First-principles data

tetragonal platinum(II) sulfide | PBEsol | mean atomic volume: 18.3 Å^3/atom [experiment: volume 18.36 Å³/atom (diffraction)]
tetragonal Au2LiAs2 (#139) | PBE | mean atomic volume: 21.3 Å^3/atom
rhombohedral GeSi13 (#160), ε_[1-100] = -2%, uniaxial | GFN1-xTB (tight binding) | mean atomic volume: 21.9 Å^3/atom
trigonal SiGe11 (#156), ε_[11-20] = +1.5%, uniaxial | PET-OMat-S (machine-learned potential) | mean atomic volume: 23.8 Å^3/atom
NbBSi2 (R3m), -1.5% biaxial strain in the (0001) plane | PBEsol | mean atomic volume: 13.4 Å^3/atom
WC-type tantalum nitride, (0001)-plane biaxial strain: +1% | PBEsol | mean atomic volume: 10.8 Å^3/atom [experiment: unstrained TaN (P-6m2): volume 10.78 Å³/atom (diffraction)]
cubic Ga2AgAu (#225), under 12 GPa | PET-OMAD-S (machine-learned potential) | mean atomic volume: 15.2 Å^3/atom
rhombohedral TiSeTe (#160) | rev-vdW-DF2 | mean atomic volume: 25.0 Å^3/atom
monoclinic InSc2N3 (#12), ordered, space group C2/m, 39% unlike pairs | PBEsol | mean atomic volume: 11.7 Å^3/atom
rhombohedral silver thiogallate (#160) | PET-OMAD-S (machine-learned potential) | mean atomic volume: 18.6 Å^3/atom [experiment: AgGaS2 (I-42d): volume 21.15 Å³/atom (diffraction)]
monoclinic In2CaC2 (#10) | r²SCAN+rVV10 | mean atomic volume: 18.0 Å^3/atom
L10 PdZn (P4/mmm), +0.8% uniaxial strain along [001] | PBEsol | mean atomic volume: 13.7 Å^3/atom [experiment: unstrained PdZn (P4/mmm): volume 14.06 Å³/atom (diffraction)]
Ga4AlN5 (I-4m2) | PBE | mean atomic volume: 11.5 Å^3/atom
MgCd2Se3 (Immm) | PBEsol | mean atomic volume: 21.8 Å^3/atom
monoclinic Ni5Pt (#10), ε_[010] = +0.75%, uniaxial | MACE-MPA-0 (machine-learned potential) | mean atomic volume: 11.9 Å^3/atom
tetragonal platinum dibismuthide (#139) | r²SCAN+rVV10 | mean atomic volume: 24.9 Å^3/atom [experiment: PtBi2 (Pa-3): volume 25.08 Å³/atom (diffraction)]